| crystal | space group | system | measured | method | remark | result |
|---|---|---|---|---|---|---|
| tetragonal strontium iridium hydride Sr₂IrH₅ | I4mm, no. 107 | under uniaxial strain of +2.4% in the [001] direction | - | GGA-PBEsol | without LO-TO splitting | ω_max(Γ) 1949 cm^-1 |
| lithium niobite (LiNbO₂) | - | under uniaxial strain of +3% in the [112̄0] direction | - | r²SCAN | - | average lattice thermal conductivity at 300 K 16.79 W/m-K; lattice thermal conductivity perpendicular to the c axis at 300 K 22.98 W/m-K; c-axis κ_lat at 300 K 4.418 W/m-K; κ_l,avg (300 K, no isotope scattering) 17.05 W/m-K |
| Ti2GaN | P63/mmc | on the lattice of Ti2AlN | - | r²SCAN | - | avg. NN distance r_NN 2.265 Å; mean Ga-site bond distance (CN = 12) 2.896 Å |
| tetragonal strontium copper oxide SrCu₂O₂ | I4₁/amd, no. 141 | +1% equibiaxial strain in (001) | - | GGA-PBEsol | without LO-TO splitting | ω_max(Γ) 611 cm^-1 |
| trigonal sodium scandium manganese chloride NaScMnCl₆ | P312, no. 149 | - | - | revPBE0 | - | magnetic moment per atom 0.56 μB/atom |
| rhombohedral TlPF₆ (thallium(I) hexafluorophosphate) | R3̄, no. 148 | - | TlPF6 (Pa-3): volume = 15.64 Å³/atom (diffraction) | r2SCAN+SOC | - | average volume per atom 14.4 A^3/atom |
| trigonal NbPt₂Se₃Te₃ | P3m1, no. 156 | - | - | HSE06+D3(BJ) | - | formation energy from the elements -0.46 eV/atom |
| orthorhombic GaSBr | Pmn2₁, no. 31 | - | - | HSE06+D3 | - | calculated lowest direct bandgap 3.432 eV |
| orthorhombic CaHN | Pnma, no. 62 | lattice fixed to that of SrHN | - | HSE | - | calculated VBM–CBM gap 2.92 eV |
| orthorhombic scandium cobalt iridium boride ScCoIr₂B₂ | Cccm, no. 66 | +2% (010) biaxial strain, out-of-plane dimension fixed | - | GGA-PBEsol | - | density of electronic states g(E) within roughly 0.4 eV on either side of the Fermi level 0.484 states/eV per atom; strain energy E_s 17.02 meV/atom; average in-plane normal stress (+ tensile, − compressive) 10.91 GPa |
| rhombohedral Te₂As₂S | R3̄m, no. 166 | - | - | ωB97X | - | calculated VBM–CBM gap 5.22 eV |
| orthorhombic CsNO₃ (cesium nitrate) | Pmmn, no. 59 | +2% (100) biaxial strain, out-of-plane dimension fixed | unstrained CsNO3 (P31): static permittivity = 8.3 (along c, 298 K, at 0.5 MHz) | SOGGA | - | static ε_r 7.3 |